Formula & Symmetry & Case & Theory & Remark & Result & lab value \\
\hline
monoclinic indium iron tantalum oxide InFeTa₂O₈ & Cm & - & N12 & - & largest local spin magnetic moment μ_spin 3.889 μ_B & - \\
rhombohedral lanthanum nickel titanium oxide La₂NiTiO₆ & R3̄ & - & r2SCAN meta-GGA & not the ground state & largest local spin magnetic moment μ_spin 1.661 μ_B & La2NiTiO6 (P21/c): ordered moment = 2.05 μB (for Ni, 1.5 K, neutron powder diffraction) \\
monoclinic CuF₄Ge & C2/c & - & PBEsol+U & - & largest local spin magnetic moment μ_spin 0.772 μ_B & - \\
rhombohedral barium nickel oxide Ba₆Ni₅O₁₅ & R32 & at 9 GPa & BEEF-vdW & - & largest local spin magnetic moment μ_spin 1.479 μ_B & - \\
triclinic Br₂CuFeI₂ & P1 & +2% biaxial strain in the (010) plane, other dimensions held & SCAN0 & - & largest local spin magnetic moment μ_spin 3.979 μ_B & - \\
monoclinic manganese platinum oxide MnPtO₄ & C2/m & - & LAK & - & largest local spin magnetic moment μ_spin 3.002 μ_B & - \\
CrWTiHf2N5 & Imm2 & - & HSE06 hybrid DFT & doubtful & largest local spin magnetic moment μ_spin 2.558 μ_B & - \\
trigonal manganese zinc sulfide MnZnS₂ & P3m1 & spins alternating (10-10) planes & HSE06 hybrid DFT & - & largest local spin magnetic moment μ_spin 4.418 μ_B & - \\
RbCrSe2 & R-3m & spins parallel & PBEsol+SOC & - & largest local spin magnetic moment μ_spin 2.998 μ_B; magnitude of the largest atomic orbital magnetic moment 0.002 μ_B & - \\
tetragonal N₂PU₂ & I4/mmm & - & DFT-LDA & doubtful: differences from other cells or methods may come from unequal k-meshes, smearings or other settings & largest local spin magnetic moment μ_spin 0.181 μ_B & N2PU2 (P-3m1): ordered moment = 1.7 μB (for U, 4.2 K) \\
V4FeTe4 & I4/m & - & r2SCAN meta-GGA & - & largest local spin magnetic moment μ_spin 2.309 μ_B & - \\
orthorhombic copper cadmium tin oxide Cu₂CdSnO₄ & Imm2 & - & SCAN & not the ground state & largest local spin magnetic moment μ_spin 0.636 μ_B & - \\